Simulation summary

Compound; Space group; Case; Method; Remark; Result; experiment
InAlSb2; No. 186; -; rev-vdW-DF2; -; density of states N(E) averaged over approximately E_F ± 0.2 eV 0.387 states/eV per atom; -
ZrCoGe2; P4/nmm; -; PBEsol; -; density of states N(E) averaged over approximately E_F ± 0.2 eV 0.556 states/eV per atom; -
Hf6CN2; P-31m; -1.5% biaxial strain in the (10-10) plane; r2SCAN; -; "density of states N(E) averaged over approximately E_F ± 0.2 eV 0.770 states/eV per atom; E_strain 9.230 meV per atom; mean in-plane stress (negative in compression) -6.425 GPa"; -
Zr2PdSi2; Immm; -; PBEsol; doubtful: the average over energy may be far from the value at the Fermi level itself, and can even change the other way; density of states N(E) averaged over approximately E_F ± 0.2 eV 0.625 states/eV per atom; -
BaNiS3; P63/mmc; -; TASK; -; density of states N(E) averaged over approximately E_F ± 0.2 eV 0.167 states/eV per atom; -
La2CoAg; No. 11; +1.5% uniaxial strain along [010], other dimensions held; r2SCAN; -; density of states N(E) averaged over approximately E_F ± 0.2 eV 0.693 states/eV per atom; -
W2CrMn; No. 225; on the lattice of Nb2CrMn; r2SCAN+SOC; -; "density of states N(E) averaged over approximately E_F ± 0.2 eV 0.765 states/eV per atom; largest local magnetic moment (spin contribution) 2.527 Bohr magnetons; maximum absolute site-resolved orbital moment m_orb 0.049 Bohr magnetons"; -
Ni2AgSn; F-43m; -; LDA; -; "density of states N(E) averaged over approximately E_F ± 0.2 eV 0.599 states/eV per atom; mean carrier speed at the Fermi energy 5.893 10⁵ m/s"; -
TiRhCoCu; No. 216; -; LDA; -; "density of states N(E) averaged over approximately E_F ± 0.2 eV 1.282 states/eV per atom; mean carrier speed at the Fermi energy 1.943 10⁵ m/s; spin polarisation of the electronic states near the Fermi level -10.95 %; largest local magnetic moment (spin contribution) 0.161 Bohr magnetons"; -
NdPd2Sn2; No. 139; -3% uniaxial strain along [100]; PBEsol+SOC; doubtful; density of states N(E) averaged over approximately E_F ± 0.2 eV 1.536 states/eV per atom; -
V2MnRu3; P4/mmm; -; PBEsol; not the ground state; "density of states N(E) averaged over approximately E_F ± 0.2 eV 0.792 states/eV per atom; spin polarisation of the electronic states near the Fermi level 21.38 %; largest local magnetic moment (spin contribution) 3.362 Bohr magnetons; magnetocrystalline anisotropy energy E_MCA (positive favors an easy axis) -0.063 meV per atom; MCA energy density (+ easy axis, − easy plane) -0.764 MJ/m³; μ_orb of the most magnetic element 0.018 Bohr magnetons"; -
barium hexafluoroiridate(IV); No. 166; -; r2SCAN-L; -; "density of states N(E) averaged over approximately E_F ± 0.2 eV 0.764 states/eV per atom; spin polarisation of the electronic states near the Fermi level -99.01 %; largest local magnetic moment (spin contribution) 0.671 Bohr magnetons"; -
Ta5Nb; No. 164; -; WC; -; density of states N(E) averaged over approximately E_F ± 0.2 eV 1.303 states/eV per atom; -
PtZn2Ge; No. 194; +3% biaxial strain in the (0001) plane, other dimensions held; PBEsol; -; "density of states N(E) averaged over approximately E_F ± 0.2 eV 0.181 states/eV per atom; E_strain 28.26 meV per atom; mean in-plane stress (negative in compression) 8.926 GPa"; -
InBi; P4/nmm; -1% uniaxial strain along [110]; LDA; doubtful: the k-mesh, or the interpolation on it, may be too coarse; "density of states N(E) averaged over approximately E_F ± 0.2 eV 0.268 states/eV per atom; mean carrier speed at the Fermi energy 5.960 10⁵ m/s"; -
TaTi2Se4Te2; No. 156; -; r2SCAN; doubtful: the average over energy may be far from the value at the Fermi level itself, and can even change the other way; density of states N(E) averaged over approximately E_F ± 0.2 eV 0.685 states/eV per atom; -
Ru2Ni2Ge3Si; No. 6; -; PBEsol; -; density of states N(E) averaged over approximately E_F ± 0.2 eV 0.424 states/eV per atom; -
Hf4InBi; No. 65; -; HSE12s; -; density of states N(E) averaged over approximately E_F ± 0.2 eV 0.362 states/eV per atom; -
Hf3TaMn4; No. 123; -; TM; -; "density of states N(E) averaged over approximately E_F ± 0.2 eV 0.973 states/eV per atom; spin polarisation of the electronic states near the Fermi level -57.40 %; largest local magnetic moment (spin contribution) 0.829 Bohr magnetons"; -
Ta5Pd2; No. 139; +2.4% uniaxial strain along [100]; r2SCAN; -; "density of states N(E) averaged over approximately E_F ± 0.2 eV 0.822 states/eV per atom; uniaxial normal stress (compression negative) 3.391 GPa"; -
body-centered cubic tungsten; -; -0.5% uniaxial strain along [110]; LDA; -; "density of states N(E) averaged over approximately E_F ± 0.2 eV 0.466 states/eV per atom; mean carrier speed at the Fermi energy 8.341 10⁵ m/s; E_strain 0.508 meV per atom; uniaxial normal stress (compression negative) -2.010 GPa"; -
ScPtNS; No. 123; -; PBEsol; -; "density of states N(E) averaged over approximately E_F ± 0.2 eV 0.233 states/eV per atom; mean carrier speed at the Fermi energy 10.02 10⁵ m/s; shear modulus (VRH average) 50.38 GPa; polycrystalline Young's modulus (Hill) 137.7 GPa; elastic modulus C11 349.6 GPa; elastic modulus C12 179.5 GPa"; -
Hf6NO; No. 148; at 3 GPa; HSE06; -; density of states N(E) averaged over approximately E_F ± 0.2 eV 0.296 states/eV per atom; -
PbSi6C3; R3m; -; r2SCAN+rVV10; -; density of states N(E) averaged over approximately E_F ± 0.2 eV 0.139 states/eV per atom; -
La3Ru2Pb3; No. 12; -; HSE06; -; "density of states N(E) averaged over approximately E_F ± 0.2 eV 0.457 states/eV per atom; shear modulus (VRH average) 32.34 GPa; polycrystalline Young's modulus (Hill) 83.67 GPa; VRH Poisson's ratio 0.293; polycrystalline longitudinal sound velocity 3.392 km/s; shear sound speed (polycrystalline) 1.834 km/s"; -
Ir5Au; P4/mmm; -; LAK; -; density of states N(E) averaged over approximately E_F ± 0.2 eV 0.910 states/eV per atom; -
Pb2TcO4; No. 139; -; LDA; -; density of states N(E) averaged over approximately E_F ± 0.2 eV 0.299 states/eV per atom; -
TaNi6Si; No. 123; -; LAK; -; density of states N(E) averaged over approximately E_F ± 0.2 eV 0.468 states/eV per atom; -
Lu3Co2Zn; No. 123; -; PBEsol+U; -; "density of states N(E) averaged over approximately E_F ± 0.2 eV 0.572 states/eV per atom; spin polarisation of the electronic states near the Fermi level 9.19 %; largest local magnetic moment (spin contribution) 0.471 Bohr magnetons"; -
Ir3Zn2; No. 166; -; PBEsol; -; density of states N(E) averaged over approximately E_F ± 0.2 eV 0.634 states/eV per atom; -
LuZrBi; No. 129; -; HSE06; -; density of states N(E) averaged over approximately E_F ± 0.2 eV 0.619 states/eV per atom; -
cubic Heusler Mn3Ga; -; at 6 GPa; HSE06; -; "density of states N(E) averaged over approximately E_F ± 0.2 eV 0.317 states/eV per atom; spin polarisation of the electronic states near the Fermi level -7.54 %; largest local magnetic moment (spin contribution) 4.307 Bohr magnetons"; Mn3Ga (I4/mmm) at ambient pressure: ordered moment = 3 μB (powder, for Mn, neutron diffraction)